Task: estimate the HSE06@PBE result for Al4As3Sb (space group Cm) (under +1.2% of biaxial strain in the (10-10) plane (on the ordered crystal's own axes)).
Answer: theoretical largest E$_g$ near the Fermi energy 1.108 eV and theoretical E$_{LUMO}$ − E$_{HOMO}$ 1.108 eV

Q: What does DFT (r2SCAN) give for Ag substituting for Sn in SnGeO4 (space group P-421m) (1 in 4) (remark: doubtful)?
A: The theoretical largest E$_g$ near the Fermi energy is 0.828 eV.

Q: What does r2SCAN+D3(BJ) give for Si$_6$ON$_7$ (space group #1) (small pair separation)?
A: The theoretical largest E$_g$ near the Fermi energy is 2.695 eV and the theoretical E$_{LUMO}$ − E$_{HOMO}$ is 2.695 eV.

Q: What does WC give for tetragonal SrTiO3 (space group I4/mcm)?
A: The theoretical largest E$_g$ near the Fermi energy is 1.890 eV and the theoretical E$_{LUMO}$ − E$_{HOMO}$ is 1.890 eV.
As measured, it has a band gap of 3.22 eV (perovskite, single crystal, 8 K, photoluminescence).

Task: estimate the HSEsol result for ZnSnO$_3$ (zinc metastannate) (space group #13).
Answer: theoretical largest E$_g$ near the Fermi energy 0.637 eV and theoretical E$_{LUMO}$ − E$_{HOMO}$ 0.637 eV
When ZnSnO3 (R-3) is measured, the band gap is 3.7 eV (powder, optical absorption).

Task: estimate the rev-vdW-DF2 result for ordered Ge$_{0.5}$Si$_{2.5}$N$_4$ (space group #6).
Answer: theoretical largest E$_g$ near the Fermi energy 3.775 eV and theoretical E$_{LUMO}$ − E$_{HOMO}$ 3.775 eV

Task: estimate the DFT-PBEsol result for a sheet of Hf2TiS6.
Answer: theoretical largest E$_g$ near the Fermi energy 0.615 eV and theoretical E$_{LUMO}$ − E$_{HOMO}$ 0.615 eV

Task: estimate the hybrid DFT (HSE06) result for the C$_{N}$ defect (next to 3 Al and 3 Y) in Y$_2$ScAlN$_4$ (space group #160) (1 out of 16).
Answer: theoretical largest E$_g$ near the Fermi energy 0.832 eV, theoretical E$_{LUMO}$ − E$_{HOMO}$ 0.832 eV, total spin magnetic moment of the cell 0.998 μB and maximum spin magnetic moment on a single atom 0.310 μB

Q: What does DFT-PBE give for Mg3Zn5O8 (space group Cm)?
A: The theoretical largest E$_g$ near the Fermi energy is 1.527 eV and the theoretical E$_{LUMO}$ − E$_{HOMO}$ is 1.527 eV.

Task: estimate the hybrid DFT (HSE06) result for LuScB$_2$O$_6$ (space group #148).
Answer: theoretical largest E$_g$ near the Fermi energy 6.513 eV and theoretical E$_{LUMO}$ − E$_{HOMO}$ 6.513 eV

Q: What does hybrid DFT (HSE06) give for the Sb$_{Si}$ defect (site 1 of 2) in MgZnSi$_2$O$_6$ (space group #146) (1 out of 8)?
A: The theoretical largest E$_g$ near the Fermi energy is 3.469 eV, the theoretical E$_{LUMO}$ − E$_{HOMO}$ is 1.202 eV, the total spin magnetic moment of the cell is 1 μB and the maximum spin magnetic moment on a single atom is 0.157 μB.

Task: estimate the B3LYP result for the Sb$_{Bi}$ defect in half-Heusler yttrium platinum bismuthide (1 out of 8).
Answer: theoretical largest E$_g$ near the Fermi energy 0.490 eV and theoretical E$_{LUMO}$ − E$_{HOMO}$ 0.490 eV